[rev-vdW-DF2] ferric bromide (FeBr3) [R-3], 2D slab, 1 monolayer: maximum local spin moment = 3.730 μB
[PBEsol] CoF2 [P42/mnm]: maximum local spin moment = 2.627 μB [experiment: ordered moment 2.57 μB (for Co, at a low temperature)]
[PBEsol+U] CdMnS2 [R3m]: maximum local spin moment = 4.465 μB
[WC] cubic perovskite barium manganese trioxide: maximum local spin moment = 2.457 μB [experiment: BaMnO3 (hexagonal, P63/mmc): ordered moment 3 μB (for Mn, 1.8 K)]
[HSE06] PbMnCl2I2 [P2/m]: maximum local spin moment = 4.560 μB
[PBE+D3] InAl2P3 [P3m1], Al_P^{0} (next to 1 Al and 3 In), simulation box of 24 atoms: maximum local spin moment = 0.000 μB
[PBE] Cr2AsPS8, 2D slab: maximum local spin moment = 2.655 μB
[r2SCAN+D3(BJ)] GeCrTe3 [R-3], 2D slab, 2 monolayers: maximum local spin moment = 3.317 μB
[PBE] BaTiSe2H2 [Pmm2], Cl_Se (6-fold site), 1/8 substitution: maximum local spin moment = 0.290 μB
[PBEsol] Cs2TiPCl [P-6m2], (11-20) surface plane, film thickness 6.4 Å: maximum local spin moment = 0.634 μB
[PBE+rVV10L] TiIn3O6 [R3]: maximum local spin moment = 0.330 μB
[LAK] manganese(II) tungstate (MnWO4) [P2/c]: maximum local spin moment = 4.438 μB [experiment: ordered moment 4.6 μB (for Mn, at a low temperature, by neutron powder diffraction, on a polycrystal)]
[PBE] Sr2MgReO6 [Fm-3m]: maximum local spin moment = 0.410 μB
[PBE] K2NaCl3 [P-3m1], neutral H interstitial, 24-atom cell (remark: doubtful): maximum local spin moment = 0.236 μB
[HSEsol] In2MnFeO6 [P-6m2] (remark: not the ground state): maximum local spin moment = 3.957 μB
[PBEsol] NaCrSe2 [R-3m], (11-20) surface plane, film thickness 5.6 Å: maximum local spin moment = 2.874 μB
[PBEsol] Sr6Mg11AlSb12 [P31m] (remark: doubtful): maximum local spin moment = 0.005 μB
[r²SCAN] Cd2FeCoBr8, 2D slab (remark: doubtful: the cell isn't fully relaxed): maximum local spin moment = 3.739 μB
[PBEsol] scheelite strontium tungsten oxide [I41/a], V_W^{0}, simulation box of 24 atoms (remark: doubtful): maximum local spin moment = 0.912 μB
[PBEsol] Cr2BrCl5, sheet: maximum local spin moment = 2.639 μB
[HSE06] CrGeTe2, (10-10)-cut slab, thickness t ≈ 11 Å (ordered-cell indices): maximum local spin moment = 3.880 μB
[r²SCAN] MgCoO2 [Pmn21], (100) surface, 8.2 Å film (remark: not the ground state): maximum local spin moment = 2.426 μB
[r²SCAN] NaNdS2 [R-3m], (11-20) surface, 4.1 Å film: maximum local spin moment = 2.993 μB
[revPBE] CaCo2P2 [I4/mmm], (100) surface plane, film thickness 3.9 Å: maximum local spin moment = 0.000 μB